First-principles data

HSE06 + SOC predicts that CB electrons in Na3RhCl6 [P-31c] has a thermoelectric power (TEP) at 300 K with doping of 1e+21 per cubic centimetre of -124 μV K⁻¹. r2SCAN predicts that Zr3C [R-3m] has a plasma energy of 2.94 eV, a root-mean-square Fermi velocity of 3.33 ×10⁵ m/s, an interconnect figure of merit ρλ of 19.6 ×10⁻¹⁶ Ω m², a min. plasma freq. of 2.70 eV, a maximum plasma energy ħω_p of 3.05 eV and a resistivity × MFP along the best axis of 18.4 ×10⁻¹⁶ Ω m². r2SCAN with HSE06 band edges predicts that Ca replacing Y (Ca(Y)) in Y2(CO3)3 [I2_13] (under the most favorable growth conditions for the defect) (remark: further charges may be stable) has a defect formation energy at mid-gap of -0.41 eV. r2SCAN + SOC gives CoPt9Cu2 [P4/mmm] a μ_orb of Co (spins ∥ c) of 0.039 Bohr magnetons and an orbital magnetic moment of cobalt with spins along the a axis of 0.045 Bohr magnetons. r2SCAN+rVV10 predicts that SrS(100) covered by SiO2(001) [I-42d] has a work of separation of 0.60 J/m² and an interface dipole potential of 1.42 eV. r2SCAN predicts that Nb2AuC [R3m] has a principal EFG component Vzz at the Au site of -35.0 ×10²¹ V/m², an electric field gradient asymmetry η at the gold nucleus of 0.00, an Au quadrupolar coupling constant CQ (absolute value) of 463 MHz, a frequency of the uppermost Au NQR line of 232 MHz and a principal EFG component Vzz at the C site of 0.11 ×10²¹ V/m². r2SCAN predicts that amorphous Ca0.7Y0.3O1.15 on 4H-SiC (remark: a learned potential made the glass) has a dielectric film density of 3.580 g cm⁻³ and an insulator's high-frequency relative permittivity ε∞ of 3.454. r2SCAN + SOC predicts that Pd8Pt2Ag [C2/m] has an orbital magnetic moment of platinum with spins along [−0.27 0 1] of 0.183 Bohr magnetons and an orbital magnetic moment of platinum with spins along the b axis of 0.164 Bohr magnetons. r2SCAN + SOC predicts that Al6Ge5 [R-3c] (remark: The undoped crystal's own electrons and holes change the coefficient by 10 μV/K or more up to 10¹⁸ per cm³ at 600 K and up to 10¹⁹ at 900 K, and the second set's often at heavier doping and lower temperature too. Those values, of which some even have their sign reversed, hang on the gap, and on giving electrons and holes the same relaxation time. r2SCAN usually makes a gap too narrow. HSE06 gives these bands a gap of 0.78 eV) has an intrinsic Seebeck coefficient along the a axis at 300 K of -122 μV K⁻¹. G0W0 from HSE06 gives RbCuZrS3 [Cmcm] (geometry optimized with r2SCAN) a calculated band gap Eg of 1.91 eV. Measurements on it find a band gap of 1.44 eV (diffuse reflectance). r2SCAN predicts that V2FePt [P4/mmm] has a principal EFG component Vzz at the Pt site of 5.95 ×10²¹ V/m² and an electric field gradient asymmetry η at the platinum nucleus of 0.00. DD-RSH-CAM gives an O vacancy defect (Vac(O)) in TbTaO4 [C2/c] (crystallographic site 8f, atomic coordinates (0.24, 0.47, 0.21)) (remark: 4f levels left out) a (-1/-2) defect level below the bottom of the conduction band of 0.62 eV. r2SCAN + SOC gives YCoP [I4_1md] a μ_orb of Y (spins ∥ c) of -0.005 Bohr magnetons and an orbital magnetic moment of yttrium with spins along the a axis of -0.007 Bohr magnetons. r2SCAN + SOC gives Zr2Co [I4/mcm] a magnetic anisotropy constant K of 0.056 MJ/m³ and a magnetocrystalline anisotropy energy of 0.019 meV per magnetic atom. r2SCAN+rVV10 gives the 197Au Mössbauer spectrum of RbAuPaTe3 [Cmcm] an Au quadrupole splitting of -0.53 mm/s, a principal EFG component Vzz at the Au site of -4.96 ×10²¹ V/m² and an electric field gradient asymmetry η at the gold nucleus of 0.05. r2SCAN+rVV10 predicts that KAgHg2Cl6 [C2/c] has a principal EFG component Vzz at the Hg site of -45.9 ×10²¹ V/m², an electric field gradient asymmetry η at the mercury nucleus of 0.10, a Hg quadrupolar coupling constant CQ (absolute value) of 430 MHz and a frequency of the uppermost Hg NQR line of 215 MHz.